DFT results

cubic perovskite PbSnO3, +2% uniaxial strain along [001] | DFT-PBEsol | computed direct band gap: 2.308 eV [observed: unstrained PbSnO3 (Fd-3m): band gap = 2.8 eV (powder, UV-vis diffuse reflectance)]
SnSi7C8 in #6, +1.5% shear strain between [010] and [100] | WC | computed direct band gap: 1.548 eV
8H-SiC, +1.6% biaxial strain in the (10-10) plane | GFN1-xTB (tight binding) | computed direct band gap: 2.831 eV [observed: unstrained SiC (cubic, F-43m): smallest direct gap = 6.0 eV (300 K)]
CaHF in #216 | DFT (LDA) | computed direct band gap: 4.903 eV
ScN in #225, on the lattice of InN | DFT-HSE06 | computed direct band gap: 2.220 eV [observed: unstrained ScN (rock-salt, Fm-3m): smallest direct gap = 2.1 eV]
ScGe2SbTe5 in P3m1 | DFT-HSE06 | computed direct band gap: 0.677 eV
GeSiC2 in #115 | GW (G0W0 from LDA) | computed direct band gap: 2.680 eV
cubic BaTiO3 in Pm-3m, +1.5% biaxial strain in the (001) plane | DFT-HSE06 | computed direct band gap: 3.153 eV [observed: unstrained BaTiO3 (Pm-3m): band gap = 3.41 eV (thermal gap from high-temperature equilibrium conductivity (above 600 C), conductivity minimum vs PO2)]
ZrSnS2Se2, two-dimensional crystal | DFT-HSE06 | computed direct band gap: 1.632 eV
Rb2PbCl6 in #225 | DFT-PBE | computed direct band gap: 1.172 eV
HgCl in I4/mmm | rev-vdW-DF2 | computed direct band gap: 2.837 eV
Ge2N2O in #44 | DFT-HSE06 | computed direct band gap: 4.299 eV
GeSnS2Se2, two-dimensional crystal, +2.4% uniaxial strain along a shortest lattice vector | GLLB-SC | computed direct band gap: 1.271 eV
W4S3Se5 in #156, +2% biaxial strain in the (0001) plane, other dimensions held | DFT-r2SCAN | computed direct band gap: 0.922 eV
MnTiO3-II | HSEsol | computed direct band gap: 3.085 eV | largest local magnetic moment (spin contribution): 4.507 μ_B [observed: ordered moment = 3.9 μB (for Mn, at 2 K, by neutron diffraction)]
Cd3F2Br4 in #139 | rev-vdW-DF2 | computed direct band gap: 1.775 eV